{"formula": "rock-salt CsBr", "case": "-1.5% equibiaxial strain in (001)", "xc": "r2SCAN", "energy relative to the unstrained cell [meV/atom]": 2.468, "mean in-plane stress, positive in tension [GPa]": -0.540}
{"formula": "TiNbHfN3", "sg": "P3m1, No. 156", "xc": "PET-OMat-S (machine-learned potential)", "bulk modulus [GPa]": 264}
{"formula": "IrNiSi2", "sg": "Pmm2", "xc": "PET-OMAD-S (machine-learned potential)", "volume [Å³/atom]": 12.4}
{"formula": "WSbBr", "sg": "P-6m2, No. 187", "xc": "PBE+D3(BJ)", "formation energy [eV/atom]": 0.29}
{"formula": "Ga2Sr3O5Cl2", "sg": "I4/mmm, No. 139", "xc": "r²SCAN+D3(BJ)", "remark": "doubtful: it includes the strain energy of another functional's geometry", "formation energy [eV/atom]": -2.74}
{"formula": "Al2InBN4", "sg": "P3m1, No. 156", "xc": "rev-vdW-DF2", "volume [Å³/atom]": 13.9}
{"formula": "MgCd2Te3", "sg": "I-4m2", "xc": "HSE06@PBE", "theoretical band gap [eV]": 1.79}
{"formula": "ZrSiC2", "sg": "P3m1, No. 156", "xc": "PET-OMat-S (machine-learned potential)", "formation energy [eV/atom]": -0.06}
{"formula": "vaterite CaCO3 (Ama2 model)", "case": "+2% equibiaxial strain in (001)", "xc": "SCAN", "mean electron effective mass [m_e]": 0.66}
{"formula": "Sn3GeO8", "sg": "Cmmm, No. 65", "case": "+2% [010] uniaxial strain", "xc": "PBE", "theoretical smallest direct gap [eV]": 0.868}
{"formula": "NiSi", "sg": "Pmmn, No. 59", "xc": "PBEsol", "density of states within about 0.2 eV of the Fermi level [states/eV per atom]": 0.272, "mean Fermi velocity [10⁵ m/s]": 5.797}
{"formula": "rock-salt HfN", "sg": "Fm-3m", "xc": "PBEsol", "formation energy [eV/atom]": -1.88, "measured": "formation enthalpy = -369.2 kJ/mol (298.15 K)"}
{"formula": "GaAlNP", "sg": "P3m1", "case": "+2.4% uniaxial strain along [11-20], other dimensions held", "xc": "LDA", "lowest optical phonon at the zone centre (negative if imaginary) [cm⁻¹]": 111.6}
{"formula": "Al2O3", "sg": "R3m, No. 160", "xc": "rigid-ion Morse (force field)", "remark": "without LO-TO splitting", "highest zone-center phonon frequency [cm-1]": 883, "measured": "Al2O3 (corundum, R-3c): highest zone-centre phonon = 751 cm⁻¹ (ceramic, Raman backscattering)"}
{"formula": "Sc2Bi2Se3Te3", "sg": "Cm, No. 8", "case": "pressurized to 6 GPa", "xc": "PBE+D3(BJ)", "volume [Å³/atom]": 23.9}
{"formula": "AuLiS", "sg": "P6_3/mmc, No. 194", "xc": "PET-MAD-S 1.6 (machine-learned potential)", "lowest optical phonon at the zone centre (negative if imaginary) [cm⁻¹]": -46.21}
{"formula": "In2RhLi", "sg": "Fm-3m, No. 225", "xc": "PET-MAD-S 1.6 (machine-learned potential)", "bulk modulus [GPa]": 96}
{"formula": "BiPb2TaO6", "sg": "Fm-3m", "xc": "mBJ", "hole mass (harmonic mean over directions) [m_e]": 0.376}
{"formula": "Ruddlesden–Popper Ti3La2K2O10", "case": "+0.8% equibiaxial strain in (110)", "xc": "PBE", "energy relative to the unstrained cell [meV/atom]": 0.894, "mean in-plane stress, positive in tension [GPa]": 1.561}
{"formula": "GaLuO3", "sg": "C2/m, No. 12", "xc": "HSE06@PBE", "theoretical band gap [eV]": 5.04}
{"formula": "CoLiF4", "sg": "P2_1/c, No. 14", "case": "-3% [100] uniaxial strain", "xc": "PBE", "remark": "not the ground state", "volume [Å³/atom]": 11.1, "measured": "unstrained CoLiF4 (P21/c): volume = 10.65 Å³/atom (diffraction)"}
{"formula": "SnHfPb2O6", "sg": "I4/m, No. 87", "xc": "HSE06@PBE", "theoretical smallest direct gap [eV]": 3.527}
{"formula": "HfNb2N3", "sg": "P4/mmm", "xc": "r2SCAN", "lattice constant a [Å]": 3.139, "lattice constant c [Å]": 13.40, "density [g/cm³]": 10.22, "mean distance to the nearest neighbour [Å]": 2.197}
{"formula": "SnGe6Si", "sg": "R3m, No. 160", "case": "+1% equibiaxial strain in (11-20)", "xc": "WC", "density of states within about 0.2 eV of the Fermi level [states/eV per atom]": 0.036, "energy relative to the unstrained cell [meV/atom]": 2.204, "mean in-plane stress, positive in tension [GPa]": 1.341}